1. K3MgIn3Cl8 (R-3m): r2SCAN+rVV10 shifted to the HSE06 gap refractive index perpendicular to the c axis at 589 nm 1.83, n (E ∥ c, λ = 589 nm) 1.86
2. C₁₂H₁₈ (R3̄): r2SCAN+rVV10 shifted to the HSE06 gap refractive index perpendicular to the c axis at 589 nm 1.86, n (E ∥ c, λ = 589 nm) 1.58
3. Tl2MnHf2Se6 (C2/m): r2SCAN+rVV10 shifted to the HSE06 gap n at 589 nm along the indicatrix axis 13° from the crystallographic c axis 3.57, index of refraction at 589 nm along a principal axis tilted 40° from a 3.72, refractive index at 589 nm for light polarized at 37° to b 3.83
4. C15H14N2OS (P-1): r2SCAN+rVV10 shifted to the HSE06 gap index of refraction at 589 nm along a principal axis tilted 45° from a 1.74, n at 589 nm along the indicatrix axis 43° from the crystallographic c axis 1.92, refractive index at 589 nm for light polarized at 46° to b 1.98
5. C₄H₄FN₃O (P2₁/c): r2SCAN+rVV10 shifted to the HSE06 gap index of refraction at 589 nm along a principal axis tilted 37° from a 1.47, refractive index along the b axis at 589 nm 1.96, n at 589 nm along the indicatrix axis 51° from the crystallographic c axis 1.98
6. Li2TcO3 (C2/c): r2SCAN shifted to the HSE06 gap n(589 nm, E ⊥ ab) 2.17, a-axis refractive index at 589 nm 2.36, refractive index along the b axis at 589 nm 2.85
7. LiCdTeI (R3m): r2SCAN+rVV10 shifted to the HSE06 gap refractive index perpendicular to the c axis at 589 nm 2.54, n (E ∥ c, λ = 589 nm) 2.24
8. C₁₂H₁₄N₂O₃S (P1̄): r2SCAN+rVV10 shifted to the HSE06 gap index of refraction at 589 nm along a principal axis tilted 23° from a 1.57, n at 589 nm along the indicatrix axis 38° from the crystallographic c axis 1.81, refractive index at 589 nm for light polarized at 43° to b 1.93
9. K₂AgZnBr₅ (Cmc2₁): r2SCAN+rVV10 shifted to the HSE06 gap a-axis refractive index at 589 nm 1.87, refractive index along the b axis at 589 nm 1.85, n (E ∥ c, λ = 589 nm) 1.86
10. RaTcF6 (R-3m): r2SCAN shifted to the HSE06 gap refractive index perpendicular to the c axis at 589 nm 1.61, n (E ∥ c, λ = 589 nm) 1.62
11. SrPb₂O₂Cl₂ (C2/m): r2SCAN+rVV10 shifted to the HSE06 gap index of refraction at 589 nm along a principal axis tilted 5° from a 2.02, n (λ = 589 nm, E nearly ⊥ ab) 2.08, refractive index along the b axis at 589 nm 2.13
12. C16H13FN2O2 (P-1): r2SCAN+rVV10 shifted to the HSE06 gap n at 589 nm along the indicatrix axis 49° from the crystallographic c axis 1.68, n at 589 nm along the indicatrix axis 41° from the crystallographic c axis 1.71, refractive index at 589 nm for light polarized at 44° to b 2.00
13. C₁₀H₁₆MoN₆ (P1̄): r2SCAN+rVV10 shifted to the HSE06 gap index of refraction at 589 nm for light polarized almost perpendicular to the ac-plane 1.79, n at 589 nm along the indicatrix axis 35° from the crystallographic c axis 1.89, index of refraction at 589 nm along a principal axis tilted 19° from a 2.63
14. Rb₂CaSnO₄ (I4̄): r2SCAN shifted to the HSE06 gap refractive index perpendicular to the c axis at 589 nm 1.72, n (E ∥ c, λ = 589 nm) 1.70
15. C16H12Br2CuN4 (P-1): r2SCAN+rVV10 shifted to the HSE06 gap n at 589 nm along the indicatrix axis 25° from the crystallographic c axis 1.64, refractive index at 589 nm for light polarized at 12° to b 2.07, index of refraction at 589 nm along a principal axis tilted 28° from a 2.13
16. In₂NbBr₄Cl₂ (C2/m): r2SCAN+rVV10 shifted to the HSE06 gap n at 589 nm along the indicatrix axis 14° from the crystallographic c axis 2.35, refractive index at 589 nm for light polarized at 11° to b 2.38, index of refraction at 589 nm along a principal axis tilted 48° from a 2.47
17. vanadium dioxide fluoride (Cc): r2SCAN shifted to the HSE06 gap refractive index along the b axis at 589 nm 2.18, index of refraction at 589 nm along a principal axis tilted 4° from a 2.18, n (λ = 589 nm, E nearly ⊥ ab) 2.43
18. C₁₀H₁₆Br₂N₂Ni (P1̄): r2SCAN+rVV10 shifted to the HSE06 gap index of refraction at 589 nm along a principal axis tilted 30° from a 1.68, refractive index at 589 nm for light polarized at 34° to b 1.75, n at 589 nm along the indicatrix axis 27° from the crystallographic c axis 1.79
19. C18H10CuN4O4 (P-1): r2SCAN+rVV10 shifted to the HSE06 gap refractive index at 589 nm for light polarized at 39° to b 1.61, index of refraction at 589 nm along a principal axis tilted 33° from a 1.97, n at 589 nm along the indicatrix axis 29° from the crystallographic c axis 2.08
20. K₂MoF₆ (P3̄m1): r2SCAN+U shifted to the HSE06 gap refractive index perpendicular to the c axis at 589 nm 1.58, n (E ∥ c, λ = 589 nm) 1.55
21. Sr₆CrN₅ (P6₃/mcm): r2SCAN shifted to the HSE06 gap refractive index perpendicular to the c axis at 589 nm 2.29, n (E ∥ c, λ = 589 nm) 4.03
22. K₃Nd₃P₄S₁₆ (C2/c): r2SCAN+rVV10 shifted to the HSE06 gap n at 589 nm along the indicatrix axis 25° from the crystallographic c axis 2.17, refractive index along the b axis at 589 nm 2.18, index of refraction at 589 nm along a principal axis tilted 25° from a 2.25
23. CuAsTe2 (Pnma): r2SCAN+rVV10 shifted to the HSE06 gap a-axis refractive index at 589 nm 4.49, refractive index along the b axis at 589 nm 3.98, n (E ∥ c, λ = 589 nm) 4.45
24. nickel sulphate (P2₁/m): r2SCAN+U+rVV10 shifted to the HSE06 gap n (λ = 589 nm, E nearly ⊥ ab) 1.65, refractive index along the b axis at 589 nm 1.77, index of refraction at 589 nm along a principal axis tilted 7° from a 1.78; vs experiment: NiSO4 (Cmcm): refractive index = 1.695 (powder, at 589 nm, least principal value, grain immersion in white light)
25. CsRbSn2As2 (P3m1): r2SCAN+rVV10 shifted to the HSE06 gap refractive index perpendicular to the c axis at 589 nm 4.09, n (E ∥ c, λ = 589 nm) 3.08
26. RhSbS₃ (P2₁/m): r2SCAN+rVV10 shifted to the HSE06 gap refractive index at 589 nm for light polarized almost perpendicular to the bc plane 3.68, refractive index along the b axis at 589 nm 4.27, n at 589 nm along the indicatrix axis 10° from the crystallographic c axis 4.35
27. CsNaMgTe₂ (C2/m): r2SCAN+rVV10 shifted to the HSE06 gap index of refraction at 589 nm along a principal axis tilted 3° from a 2.23, n (λ = 589 nm, E nearly ⊥ ab) 2.26, refractive index along the b axis at 589 nm 2.27
28. Ba₂BiNbO₆ (R3̄): r2SCAN shifted to the HSE06 gap refractive index perpendicular to the c axis at 589 nm 2.36, n (E ∥ c, λ = 589 nm) 2.34
29. monoclinic aluminium niobate (C2/m): r2SCAN shifted to the HSE06 gap refractive index along the b axis at 589 nm 1.94, refractive index at 589 nm for light polarized almost perpendicular to the bc plane 2.03, n at 589 nm along the indicatrix axis 6° from the crystallographic c axis 2.05
30. GdCm(PO4)2 (I-4m2): r2SCAN shifted to the HSE06 gap refractive index perpendicular to the c axis at 589 nm 1.70, n (E ∥ c, λ = 589 nm) 1.76
31. La₃CmO₄Cl₄ (Pmm2): r2SCAN shifted to the HSE06 gap a-axis refractive index at 589 nm 2.01, refractive index along the b axis at 589 nm 2.01, n (E ∥ c, λ = 589 nm) 1.98
32. CsAgMgS₂ (Cmme): r2SCAN+rVV10 shifted to the HSE06 gap a-axis refractive index at 589 nm 2.19, refractive index along the b axis at 589 nm 2.14, n (E ∥ c, λ = 589 nm) 2.21